MgCoCu2 (space group P-42m) by PBE => lattice constant a 5.419 Å, lattice constant c 7.189 Å
wurtzite InSb (space group #186) by PBEsol => lattice constant a 4.593 Å, lattice constant c 7.556 Å, density 5.691 g/cm³, mean distance to the nearest neighbour 2.817 Å; vs experimental value: InSb (P63mc): a = 4.571, c = 7.522 Å (nanostructure, X-ray diffraction); InSb (zinc blende, F-43m): density 5.74 g/cm³ (solid at melting point)
barium zirconium tin oxide (Ba2ZrSnO6) (space group #225), P = 6 GPa by r²SCAN => lattice constant a 8.243 Å, density 6.886 g/cm³, mean distance to the nearest neighbour 2.224 Å, mean distance from the Zr site to its 6 nearest neighbours 2.072 Å
InB3N2As2 (space group #160), P = 4 GPa by PBEsol => lattice constant a 3.231 Å, lattice constant c 31.75 Å, density 5.641 g/cm³, mean distance to the nearest neighbour 1.758 Å, shortest distance from As to its first shell of neighbours 1.996 Å, longest distance from As to its first shell of neighbours 2.039 Å
HgZnAl6 (space group P4/mmm), +2.4% biaxial strain in the (110) plane by r²SCAN => lattice constant a 4.052 Å, lattice constant c 8.303 Å, density 5.219 g/cm³, mean distance to the nearest neighbour 2.791 Å, shortest distance from Zn to its first shell of neighbours 2.791 Å, longest distance from Zn to its first shell of neighbours 2.937 Å
WHf2SiO8 (space group #6), P = 1.5 GPa by r²SCAN => lattice constant a 4.675 Å, lattice constant b 2.986 Å, lattice constant c 9.374 Å, density 8.845 g/cm³, mean distance to the nearest neighbour 1.919 Å, shortest distance from W to its first shell of neighbours 1.942 Å
copper indium aluminum selenide (Cu2InAlSe4) (space group #164) by PBE => lattice constant a 3.952 Å, lattice constant c 14.76 Å, density 4.862 g/cm³, mean distance to the nearest neighbour 2.377 Å, shortest distance from Al to its first shell of neighbours 2.633 Å, longest distance from Al to its first shell of neighbours 2.633 Å
sodium scandium iodide (Na3ScI6) (space group #225), P = 6 GPa by PBE => lattice constant a 11.03 Å, density 4.333 g/cm³, mean distance to the nearest neighbour 2.973 Å, shortest distance from Na to its first shell of neighbours 2.779 Å, longest distance from Na to its first shell of neighbours 3.900 Å, change in volume -21.07 %
SnSiO4 (space group #3), (001) in-plane biaxial strain of -2% by PBEsol => lattice constant a 5.637 Å, lattice constant b 4.885 Å, lattice constant c 9.433 Å, density 4.044 g/cm³, mean distance to the nearest neighbour 1.715 Å, shortest distance from O to its first shell of neighbours 1.607 Å
Al4Te2SeS (space group P3m1), +1.5% biaxial strain in the (0001) plane by PBE+D3(BJ) => lattice constant a 3.914 Å, lattice constant c 16.38 Å, density 3.625 g/cm³, mean distance to the nearest neighbour 2.530 Å, shortest distance from Se to its first shell of neighbours 2.508 Å, longest distance from Se to its first shell of neighbours 2.508 Å
ScGaGeSiO7 (space group #1) by r²SCAN => lattice constant a 4.804 Å, lattice constant b 5.181 Å, lattice constant c 5.306 Å, density 4.389 g/cm³, mean distance to the nearest neighbour 1.741 Å, shortest distance from Ga to its first shell of neighbours 1.909 Å
SnSi3Ge4 (space group #156) by PBE => lattice constant a 4.053 Å, lattice constant c 13.38 Å, density 4.304 g/cm³, mean distance to the nearest neighbour 2.454 Å
In2AlAs2Sb (space group #44), +1.2% strain applied along the [001] axis by r²SCAN => lattice constant a 4.295 Å, lattice constant b 4.326 Å, lattice constant c 18.59 Å, density 5.079 g/cm³, mean distance to the nearest neighbour 2.609 Å, shortest distance from Al to its first shell of neighbours 2.523 Å
rutile-type SiO2, -1.2% strain applied along the [110] axis by PBE => lattice constant a 4.206 Å, lattice constant c 2.703 Å, density 4.174 g/cm³, mean distance to the nearest neighbour 1.777 Å, shortest distance from O to its first shell of neighbours 1.773 Å, longest distance from O to its first shell of neighbours 1.831 Å; vs experimental value: unstrained SiO2 (stishovite, P42/mnm): a = 4.181, c = 2.666 Å, density 4.3 g/cm³
Li-Au-Bi compound Li2AuBi (space group #216), P = 5 GPa by PBEsol => lattice constant a 6.525 Å, density 10.04 g/cm³, mean distance to the nearest neighbour 2.825 Å, shortest distance from Bi to its first shell of neighbours 2.825 Å, longest distance from Bi to its first shell of neighbours 2.825 Å, change in volume -7.190 %; vs experimental value: Li2AuBi (fcc, 16 atoms per cell, F-43m) at ambient pressure: a = 6.65 Å (sample contained a second phase, X-ray diffraction)
In2Ga2Se3Te (space group #156), (0001) in-plane biaxial strain of -0.8% by r²SCAN+D3(BJ) => lattice constant a 3.935 Å, lattice constant c 16.83 Å, density 5.397 g/cm³, mean distance to the nearest neighbour 2.592 Å, shortest distance from Se to its first shell of neighbours 2.519 Å, longest distance from Se to its first shell of neighbours 2.624 Å
BiSbTe3 (space group #156), +1.5% strain applied along the [11-20] axis by r²SCAN+D3(BJ) => lattice constant a 4.341 Å, lattice constant c 30.91 Å, density 6.982 g/cm³, mean distance to the nearest neighbour 3.063 Å, shortest distance from Sb to its first shell of neighbours 3.005 Å, longest distance from Sb to its first shell of neighbours 3.180 Å
W3MoS2Te6 (space group #6), P = 4 GPa by PBE+D3(BJ) => lattice constant a 6.194 Å, lattice constant b 3.337 Å, lattice constant c 12.50 Å, density 9.498 g/cm³, mean distance to the nearest neighbour 2.568 Å, shortest distance from S to its first shell of neighbours 2.379 Å
WMoS3Se (space group #156), (0001) in-plane biaxial strain of +1% by PBE+D3(BJ) => lattice constant a 3.213 Å, lattice constant c 12.24 Å, density 6.903 g/cm³, mean distance to the nearest neighbour 2.432 Å, shortest distance from S to its first shell of neighbours 2.405 Å, longest distance from S to its first shell of neighbours 2.421 Å
Zr-Al-Sn compound ZrAl2Sn (space group #25) by PBE => lattice constant a 3.078 Å, lattice constant b 5.077 Å, lattice constant c 5.177 Å, density 5.418 g/cm³, longest distance from Al to its first shell of neighbours 3.108 Å
SiC (space group P63/mmc), at 8 GPa by rev-vdW-DF2 => lattice constant a 3.068 Å, lattice constant c 6.137 Å, density 2.661 g/cm³, mean distance to the nearest neighbour 1.771 Å, shortest distance from Si to its first shell of neighbours 1.771 Å, longest distance from Si to its first shell of neighbours 1.771 Å; vs experimental value: SiC (phase not stated) at ambient pressure: density 3200 kg/m³ (filament)
tantalum oxide (Ta2O5) (space group #65), +1% strain applied along the [010] axis by PBE => lattice constant a 3.845 Å, lattice constant b 13.27 Å, lattice constant c 3.886 Å, density 7.402 g/cm³, mean distance to the nearest neighbour 1.949 Å, shortest distance from Ta to its first shell of neighbours 1.920 Å; vs experimental value: unstrained Ta2O5 (phase not stated): density 8.2 g/cm³ (printed as specific gravity)
Sn4SSeTe2 (space group #6) by r²SCAN => lattice constant a 6.501 Å, lattice constant b 4.191 Å, lattice constant c 8.956 Å, density 5.724 g/cm³, mean distance to the nearest neighbour 2.772 Å, β of the conventional cell 90.53 °
InGaAs2 (space group R3m), -4.5% biaxial strain in the (0001) plane by PBE => lattice constant a 4.034 Å, lattice constant c 42.48 Å, density 5.564 g/cm³, mean distance to the nearest neighbour 2.514 Å, shortest distance from Ga to its first shell of neighbours 2.474 Å, longest distance from Ga to its first shell of neighbours 2.490 Å